Formula	Space group	Case	measured	Functional	Remark	Result
ZrAu2In	Pmmm	-	-	PBEsol	without LO-TO splitting	maximum zone-center phonon frequency (no LO-TO splitting) 175 cm-1
Al8CoZr2	#123	-	-	EAM (force field)	doubtful: it relaxed to a cell whose proportions differ from the given one's by over 8%	elastic constant C44 15.06 GPa; VRH Poisson's ratio 0.414; polycrystalline longitudinal sound velocity 4.439 km s⁻¹; transverse elastic wave velocity in the polycrystal 1.698 km s⁻¹; Debye temperature from elastic constants 218.3 K
Pb6S3SnTe4	#8	-	-	r²SCAN0	-	theoretical band gap Eg 1.5 eV
Mo2Te6Ti	#12	at the lattice parameters of Zr2TiTe6	-	BEEF-vdW	-	density of states within about 0.2 eV of the Fermi energy 0.636 states/eV per atom
Mg3ScS4	Cmmm	-	-	rev-vdW-DF2	-	theoretical band gap Eg 0.0 eV
Ti3VC3N	Amm2	-	-	HSE06	-	density of states within about 0.2 eV of the Fermi energy 0.281 states/eV per atom
GaMnV	#107	-	-	LAK	-	formation energy 0.1 eV atom⁻¹
Lu2O2S	P63/mmc	-	Lu2O2S (P-3m1): optical gap = 4.48 eV (at an unstated temperature, by diffuse reflectance, on a powder)	sX-LDA	-	theoretical band gap Eg 3.6 eV
As4Ge3	#227	-	-	LAK	-	formation energy 0.3 eV atom⁻¹
Al3VZr2	#166	under uniaxial strain of -1.2% in the [0001] direction	-	r²SCAN	-	lowest q = 0 optical phonon frequency ν_opt (minus sign if imaginary) 142.9 cm-1
BN	#187	uniaxial ε_[1-100] = -4.5%, ε⊥ = 0	-	rVV10	-	strain energy 53.19 meV atom⁻¹; uniaxial normal stress (compression negative) -43.12 GPa
ZnTiIrGa	F-43m	-	-	HSE06	-	theoretical band gap Eg 0.7 eV